Simulation summary

Compound  Space group  Functional  Heat of formation [eV/atom]  measured
cubic silicon nitride  -  PET-MAD-S 1.6 (machine-learned potential)  -1.14  formation enthalpy = -776 kJ/mol (powder, oxide melt drop solution calorimetry)
GaPSiSe  P3m1  r²SCAN+D3(BJ)  -0.38  -